{"compound": "SnBrI3", "space_group": "P21", "system": "pressure: 1 GPa", "method": "r2SCAN+D3(BJ)", "remark": "doubtful; without LO-TO splitting", "highest phonon wavenumber at q = 0 (without LO–TO splitting) [cm^-1]": 257}
{"compound": "Au2GeSSe2", "space_group": "Cmc21", "method": "r²SCAN", "remark": "doubtful", "cell parameter a [Å]": 13.36}
{"compound": "Sr2SiO4", "space_group": "Fddd", "method": "r²SCAN", "wavenumber of the lowest-lying optical phonon at the Brillouin zone centre (negative if imaginary) [cm^-1]": 66.24, "directionally averaged lattice thermal conductivity κ_L at 300 K [W/m·K]": 4.524, "orientation-averaged phonon thermal conductivity at 300 K for isotopically pure material [W/m·K]": 4.545}
{"compound": "SrBaAgBi", "space_group": "F-43m", "method": "HSE", "remark": "doubtful: it includes the strain energy of another functional's geometry", "E_f [eV per atom]": -0.73}
{"compound": "Ir3Cu", "space_group": "P4/mmm", "method": "r2SCAN+SOC", "average volume per atom [Å^3/atom]": 13.6}
{"compound": "Rb2SeCl4IBr", "space_group": "I4mm", "method": "rMGGAC", "reciprocal of the direction-averaged inverse hole effective mass [m0]": 1.378}
{"compound": "BaIrRhO6", "space_group": "P312", "system": "[0001] axis strained uniaxially by -0.5%", "method": "HSE", "average volume per atom [Å^3/atom]": 14.7}
{"compound": "NiCuIn", "space_group": "F-43m", "method": "PET-OMat-S (machine-learned potential)", "isotropic aggregate V_P [km/s]": 3.805, "S-wave velocity of the polycrystalline material [km/s]": 1.338, "θ_D from elastic constants [K]": 176.7}
{"compound": "BaMnGa2Ge", "space_group": "P4/mmm", "system": "under biaxial strain of +1.2% in the (100) plane", "method": "PBEsol+DMFT", "largest long-lived d-shell local moment in the paramagnetic state [Bohr magnetons]": 0.429, "maximum short-time (τ = 0) d-shell moment [Bohr magnetons]": 2.031, "quasiparticle mass enhancement": 1.323}
{"compound": "SnGeS4", "space_group": "Cmmm", "method": "HSE", "wavenumber of the lowest-lying optical phonon at the Brillouin zone centre (negative if imaginary) [cm^-1]": -117.8}
{"compound": "Ba2Lu2O5", "space_group": "P4/mmm", "system": "at 8 GPa", "method": "r²SCAN", "volumetric strain [%]": -6.668}
{"compound": "ScZr2Al", "space_group": "I-4m2", "method": "optPBE-vdW", "average volume per atom [Å^3/atom]": 21.2}
{"compound": "Rh2CuAl", "space_group": "Fm-3m", "method": "LAK", "calculated energy gap [eV]": 0.00}
{"compound": "BaTlS6I", "space_group": "P-6m2", "method": "GGA-PBEsol", "E_f [eV per atom]": -0.55}
{"compound": "Al2Te5", "space_group": "I4/m", "method": "LDA", "static dielectric constant": 21.9}
{"compound": "CuPtF6", "space_group": "R-3", "system": "ε = +2% along [0001], all other strain components zero", "method": "MS1", "net spin moment [μB/atom]": 0.12}
{"compound": "CaMn2Sn2", "space_group": "I4/mmm", "method": "GGA-PBEsol", "near-Fermi-level density of states (DOS, window half-width ≈ 0.2 eV) [states/eV per atom]": 0.601, "maximum local spin moment [Bohr magnetons]": 3.343}
{"compound": "BaNb2O6", "space_group": "C2/m", "lab value": "BaNb2O6 (P21/c): volume = 13.86 Å³/atom (diffraction)", "method": "r²SCAN", "average volume per atom [Å^3/atom]": 15.7}
{"compound": "Sr2LuAsO6", "space_group": "C2/m", "method": "r²SCAN", "static dielectric constant": 19.5}
{"compound": "Ta2S5", "space_group": "C2/c", "method": "GGA-PBEsol", "reciprocal of the direction-averaged inverse hole effective mass [m0]": 0.237, "Voigt–Reuss–Hill shear modulus [GPa]": 32.95, "Hill Young's modulus E_H [GPa]": 79.86, "ν_VRH": 0.212, "isotropic aggregate V_P [km/s]": 3.859}
{"compound": "Co2Zn2Ge", "space_group": "P-3m1", "method": "MACE-MPA-0 (machine-learned potential)", "average volume per atom [Å^3/atom]": 13.8}
{"compound": "NaBiS2", "space_group": "R-3m", "system": "on the lattice of NaDyS2", "method": "r²SCAN", "remark": "without LO-TO splitting", "highest phonon wavenumber at q = 0 (without LO–TO splitting) [cm^-1]": 272}
{"compound": "PbSnSTe", "space_group": "P2/m", "method": "GAM", "highest zone-center phonon frequency of the computed cell [cm^-1]": 161.1}
{"compound": "Nb2BAs", "space_group": "P63/mmc", "method": "GGA-PBEsol", "wavenumber of the lowest-lying optical phonon at the Brillouin zone centre (negative if imaginary) [cm^-1]": 127.2, "phonon resistivity ρ_ph perpendicular to c at T = 300 K [uOhm cm]": 39.95, "300 K lattice-scattering resistivity along c [uOhm cm]": 15.46, "λ": 0.299, "electronic mean free path ℓ at 300 K [nm]": 8.958}